{"compound": "orthorhombic Mg4InPSe4", "space_group": "Cmc2_1, No. 36", "method": "r2SCAN+rVV10", "calculated electronic band gap [eV]": 2.6}
{"compound": "cubic Mn3AlC", "space_group": "Pm-3m, No. 221", "method": "DFT-PBEsol", "total magnetic moment per atom [μ_B/atom]": 0.7, "lab value": "saturation moment per atom = 0.726 μB (powder, 77 K, Faraday balance)"}
{"compound": "tetragonal BaZnTi2N4", "space_group": "P4/nmm, No. 129", "method": "DFT-r2SCAN", "V/N [Å^3/atom]": 14}
{"compound": "orthorhombic Ag2SnTe3", "space_group": "Immm, No. 71", "method": "r2SCAN+rVV10", "elastic shear modulus [GPa]": 25, "tensile modulus [GPa]": 66}
{"compound": "trigonal GaTiO3", "space_group": "P-31m, No. 162", "method": "r2SCAN+U", "V/N [Å^3/atom]": 13}
{"compound": "monoclinic Ir2PdGe", "space_group": "P2_1/m, No. 11", "method": "DFT-r2SCAN", "V/N [Å^3/atom]": 15}
{"compound": "rutile molybdenum dioxide", "method": "r2SCAN+U", "total magnetic moment per atom [μ_B/atom]": 0.7}
{"compound": "trigonal Mn4HTe2Br3", "space_group": "P3m1, No. 156", "method": "r2SCAN+rVV10", "volumetric mass density [g/cm³]": 4.77, "E_hull (compound itself excluded from the hull) [meV per atom]": 148, "crystal binding energy relative to isolated atoms [eV/atom]": 3.20}